DD-RSH-CAM run on indium aluminum phosphide InAlP2 (P-4m2, tetragonal), +0.5% biaxial strain parallel to (110) finished: calculated energy band gap = 2.2 eV [experiment: Al0.5In0.5P (alloy, F-43m): smallest direct gap = 2.69 eV (film, 5 K)]
DFT (r2SCAN) run on W2STe3 (P-3m1, trigonal) (remark: doubtful: the gap is so narrow that the bands may be crossed or inverted) finished: calculated energy band gap = 0.1 eV
HSE06+D3(BJ) run on gallium(II) sulfide (R-3m, rhombohedral), shear strain of +2.25% between the [1-100] and [0001] directions finished: calculated energy band gap = 2.4 eV [experiment: GaS (3-layer polytype, R-3m): band gap = 2.55 eV (film, room-temperature photoluminescence)]
hybrid DFT (HSE06) run on intermetallic Ba2MgIn3 (Cm, monoclinic), pressure: 1.5 GPa finished: calculated energy band gap = 0.0 eV
r2SCAN+rVV10 run on D022 VNi3 (I4/mmm), +1.12% shear strain between [100] and [001] finished: calculated energy band gap = 0.0 eV
DFT (PBEsol) run on LaCuZn2Ge (Fmm2) finished: calculated energy band gap = 0.0 eV
DFT (PBEsol) run on Ga2BP3 (P3m1, trigonal), under biaxial strain of -2.25% in the (0001) plane, other dimensions fixed finished: calculated energy band gap = 0.5 eV
hybrid DFT (HSE06) run on Heusler NbCo2Al, shear strain of +4.5% between the [001] and [110] directions finished: calculated energy band gap = 0.0 eV